Plasma energy: theory against experiment

Ni3Sn-type UPt3
- calculated, DFT (r2SCAN): 2.92 eV
- lab: 2.6 eV (polycrystal, 1.2 K)

LaB6 (Pm-3m)
- calculated, DFT (r2SCAN): 5.54 eV
- calculated, r²SCAN, from the optical spectrum: 5.54 eV
- calculated, DFT (PBEsol): 5.47 eV
- lab: 4.3 eV (single crystal, unscreened, interband contribution separated, reflectivity)

1T'-TaTe2 (C2/m)
- calculated, r²SCAN+rVV10: 2.29 eV
- calculated, r²SCAN+rVV10, from the Fermi surface: 2.29 eV
- calculated, r²SCAN, from the Fermi surface: 2.35 eV
- lab: 2.83 eV (in the basal plane, 300 K, ab-plane reflectance)

LiFeAs (P4/nmm)
- calculated, DFT (r2SCAN): 0.78 eV
- lab: 1.02 eV (single crystal, in the basal plane, reflectivity)

rutile RuO2
- calculated, DFT (LDA): 3.579 eV
- calculated, DFT (PBE): 3.466 eV
- calculated, DFT (r2SCAN): 3.433 eV
- lab: 5.22 eV (Drude term of Drude-Lorentz fit, bulk)

2H-TaSe2
- calculated, r²SCAN, from the optical spectrum: 2.8 eV
- lab: 0.746 eV (single crystal, along c, polarised reflectivity)

EuIr2Si2 (I4/mmm)
- calculated, DFT (r2SCAN): 3.19 eV
- lab: 3 eV (single crystal, infrared reflectivity)

Ba2Ti2Fe2As4O (I4/mmm)
- calculated, r²SCAN, from the optical spectrum: 2.07 eV
- lab: 2.68 eV (single crystal, in the basal plane, 300 K, Reflectance)